DFT results

Pt2AgAu5 (I4/mmm), -3% uniaxial strain along [110], other dimensions held by GGA-PBEsol (remark: without LO-TO splitting) -> top zone-centre optical mode 193 cm-1
rutile-type iridium dioxide by GGA-PBEsol (remark: without LO-TO splitting) -> top zone-centre optical mode 750 cm-1 [experiment: highest zone-centre phonon 752 cm⁻¹ (rutile, Raman scattering)]
α-lead(IV) oxide (Pbcn, orthorhombic), +0.5% uniaxial strain along [100] by r²SCAN (remark: without LO-TO splitting) -> top zone-centre optical mode 622 cm-1 [experiment: unstrained PbO2 (P42/mnm): highest zone-centre phonon 653 cm⁻¹ (Raman)]
tetragonal PTO by GGA-PBEsol (remark: without LO-TO splitting) -> top zone-centre optical mode 677 cm-1 [experiment: highest zone-centre phonon 794 cm⁻¹ (tetragonal, single crystal, A1(LO3) mode, Raman)]